Simulation summary

With DFT (PBEsol), we obtain for Ni$_{3}$AgZn$_{4}$ intermetallic in Cmmm, no. 65 a volume of 12.4 Å³ per atom. Calculations on CuPt-ordered GaInP$_{2}$ (ε$_{biax}$ = +2% in the (0001) plane) with DFT (PBE) yield a volume of 24.3 Å³ per atom. With MEAM (force field), we obtain for PdNi$_{2}$ intermetallic in P$\bar{3}$m1, no. 164 (under uniaxial strain of +1% in the [0001] direction) an energy relative to the unstrained cell of 0.949 meV/atom and a uniaxial stress, positive in tension of 2.436 GPa. Calculations on cesium silver tantalum sulfide (Cs$_{2}$AgTaS$_{4}$) in Fddd, no. 70 with DFT (PBEsol) yield a volume of 31.5 Å³ per atom. When it is measured, the volume is 32.40 Å³/atom (diffraction). With DFT (PBE), we obtain for Al$_{2}$AsInP$_{2}$ in P3m1, no. 156 (+1.12% [1$\bar{1}$00]/[11$\bar{2}$0] shear strain) (remark: without LO-TO splitting) a highest zone-center phonon frequency of 409 cm⁻¹. Calculations on cerium lanthanum tantalum sulfide (CeLaTa$_{2}$S$_{2}$) in P4mm, no. 99 with DFT (PBE) yield a formation energy of -0.75 eV per atom. Calculations on Eu$_{3}$STe$_{2}$ in P$\bar{3}$m1, no. 164 with HSE06 hybrid DFT yield a net magnetic moment of 3.50 μB per atom. With GFN1-xTB (tight binding), we obtain for Mo4S4Se3Te in P3m1 (remark: doubtful: it relaxed to a cell whose proportions differ from the given one's by over 8%) an elastic constant C33 of 96.54 GPa and an elastic constant C44 of 7.44 GPa. Calculations on copper thallium telluride (Cu$_{2}$TlTe$_{2}$) in I4/mmm, no. 139 (ε$_{biax}$ = +1% in the (001) plane) with PET-MAD-S 1.6 (machine-learned potential) yield an energy relative to the unstrained cell of 0.703 meV/atom and a mean in-plane stress, positive in tension of 0.449 GPa. With rSCAN, we obtain for CrB-type calcium monosilicide (remark: doubtful) a mean Fermi velocity of 3.642 10⁵ m/s. With DFT (PBE), we obtain for As$_{2}$Ga$_{3}$N in P3m1, no. 156 an elastic constant C33 of 162.0 GPa, an elastic constant C44 of 37.43 GPa, a Poisson's ratio (Hill average) of 0.296, a Vickers hardness (empirical estimate) of 5.196 GPa, a longitudinal speed of sound in a polycrystal of 4.753 km/s and a transverse speed of sound in a polycrystal of 2.558 km/s. With DFT (PBEsol), we obtain for cerium platinum silicide (CePt$_{2}$Si$_{2}$) in P4/nmm, no. 129 a lattice constant a of 4.204 Å, a lattice constant c of 9.755 Å, a density of 11.29 g/cm³ and a mean distance to the nearest neighbour of 2.572 Å. Measurements on CePt2Si2 (P4/nmm) find a = 4.25, c = 9.8 Å (powder). Calculations on tin zinc oxide (SnZnO$_{2}$) in P4mm, no. 99 (P = 2 GPa) with r2SCAN+D3(BJ) yield a volume of 14.6 Å³ per atom. With WC, we obtain for BaSrTi2O6 in Fm-3m a calculated band gap of 1.92 eV. Experimentally, BaSrTi2O6 (alloy, Pm-3m) has a band gap of 3.46 eV (film, optical absorption edge). Calculations on GeMoSi$_{7}$W$_{3}$ in Pmm2, no. 25 with PET-MAD-S 1.6 (machine-learned potential) yield a bulk modulus of 195 GPa. With DFT (PBE), we obtain for zinc-blende gallium monophosphide a shear modulus (Hill average) of 51.21 GPa, a Young's modulus (Hill average) of 125.6 GPa, an elastic constant C11 of 125.1 GPa, an elastic constant C12 of 52.38 GPa and an elastic constant C44 of 64.43 GPa. In experiments on GaP (F-43m), the shear modulus is 56.5 GPa, the Young's modulus is 140 GPa, the C11 is 141.2 GPa (zincblende, single crystal, 300 K, n-type, 1-8e16 cm-3), the C12 is 62.03 GPa (zinc blende, 300 K) and the C44 is 70.3 GPa (298 K).